Computed values

Compound; Symmetry; System; Theory; Remark; Result; expt.
CaO2 (calcium dioxide); Pna2_1; -2% biaxial strain in the (001) plane; r2SCAN+D3(BJ)-ATM; -; calculated band gap 4.24 eV; -
ZnIn2S2Se2; P1; -; r²SCAN; -; "mean electronic relative permittivity 6.127; long-wavelength refractive index (mean over directions) 2.475"; -
BaRhSiO6; P312; -; HSE12s; doubtful; calculated band gap 0.72 eV; -
Fr2CdH4; I4/mmm; -; SOGGA; doubtful; hole mass (harmonic mean over directions) 0.866 m_e; -
Ag2CdSiSe3Te; Cm; -1.5% biaxial strain in the (100) plane; PBEsol; -; volume 25.8 Å³/atom; -
CdI2-type germanium(II) iodide; -; -; LDA; -; lowest optical phonon at the zone centre (negative if imaginary) 87.50 cm⁻¹; -
Cu3Au-type NbIr3; -; -; r²SCAN; -; "lattice constant a 3.899 Å; density 18.75 g/cm³; mean distance to the nearest neighbour 2.757 Å; shortest distance from Ir to its first shell of neighbours 2.757 Å; longest distance from Ir to its first shell of neighbours 2.757 Å"; a = 3.893 Å (diffraction), density = 18.8 g/cm³ (L12)
Mg2Pt6B; Fm-3m; -; PET-MAD-S 1.6 (machine-learned potential); -; bulk modulus 173 GPa; -
Li2PbGeS4; I-42m; -; PBEsol; -; formation energy -0.85 eV/atom; -
zinc-blende ZnS; F-43m; +1% uniaxial strain along [110]; PBEsol; without LO-TO splitting; highest zone-center phonon 280 cm-1; unstrained ZnS (F-43m): highest zone-centre phonon = 276.9 cm⁻¹ (inelastic neutron scattering at room temperature)
CaY2Cu2Au; I4mm; -; HSE06; -; calculated band gap 0.00 eV; -
ordered Ba0.5Ca0.5; Pmmn; on the lattice of BaSr; PBEsol; doubtful; resistivity at 300 K 76.2 μΩ cm; -
Ag2CuAl3; Pm; -; PBEsol; -; resistivity at 300 K 10.8 μΩ cm; -
NaLi2AcP2; P-3m1; -3% biaxial strain in the (0001) plane; HSE06; -; calculated band gap 1.32 eV; -
SbN2F5; Immm; -; r2SCAN+D3(BJ); -; calculated smallest direct gap 5.234 eV; -
W5TiN6; P3m1; -; rMS-RPBEl; -; volume 11.8 Å³/atom; -
VSi2 (vanadium disilicide); Fm-3m; -; PBEsol+DMFT; -; "largest lasting moment of a d shell in the paramagnet 0.908 μB; largest instantaneous moment of a d shell 2.072 μB; mass enhancement of the quasiparticles 1.721"; -
CoN; F-43m; -; PET-OMAD-S (machine-learned potential); without LO-TO splitting; highest zone-center phonon 622 cm-1; -
Hf2RhNi; P4/mmm; -; PBEsol; -; lowest optical phonon at the zone centre (negative if imaginary) 79.69 cm⁻¹; -
hexagonal cadmium monosulfide; -; +1.5% shear strain between [0001] and [1-100]; HSE06; -; calculated band gap 1.98 eV; unstrained CdS (wurtzite, P63mc): band gap = 2.5 eV (bulk)
ordered Zn0.5Cd0.5Se; P4/mmm; -; PBEsol; -; formation energy -0.40 eV/atom; -
Nb2Cr3Mo; R-3m; +1% biaxial strain in the (0001) plane, other dimensions held; HSE06; without LO-TO splitting; highest zone-center phonon 383 cm-1; -
AlB2-type yttrium diboride; -; -; LDA+SOC; -; density of states within about 0.4 eV of the Fermi level 0.353 states/eV per atom; -
InGa3Al4As8; R3m; -; HSE06; -; calculated smallest direct gap 1.369 eV; -
SnGeSi; P-3m1; +3.6% shear strain between [11-20] and [1-100]; r²SCAN; -; "density of states within about 0.2 eV of the Fermi level 0.028 states/eV per atom; energy relative to the unstrained cell 4.645 meV/atom; shear stress 1.617 GPa"; -
LaAlSeS; Pm; -1.6% biaxial strain in the (001) plane; HSE06; -; volume 23.2 Å³/atom; -
LiAgAl2S4; I-4; -; PBEsol; -; static dielectric constant 7.6; -
AgGaGeSe4; I-4; -1.2% uniaxial strain along [100]; PBEsol; -; "energy relative to the unstrained cell 0.364 meV/atom; uniaxial stress, positive in tension -0.397 GPa"; -
Na2SrPbI6; R3; -; r²SCAN; -; volume 42.1 Å³/atom; -
WVSiN; Pmm2; -; PET-MAD-S 1.6 (machine-learned potential); -; "shear modulus (Hill average) 141.6 GPa; Young's modulus (Hill average) 354.7 GPa; Poisson's ratio (Hill average) 0.252; longitudinal speed of sound in a polycrystal 6.722 km/s; transverse speed of sound in a polycrystal 3.869 km/s; elastic Debye temperature 556.5 K"; -
AuSn2Sb; R-3m; +2% biaxial strain in the (0001) plane; PBEsol; -; "density of states within about 0.2 eV of the Fermi level 0.463 states/eV per atom; mean Fermi velocity 9.287 10⁵ m/s; energy relative to the unstrained cell 1.468 meV/atom; mean in-plane stress, positive in tension 0.679 GPa"; -
rhombohedral BiAlO3; R3c; -; LDA; -; volume 10.8 Å³/atom; -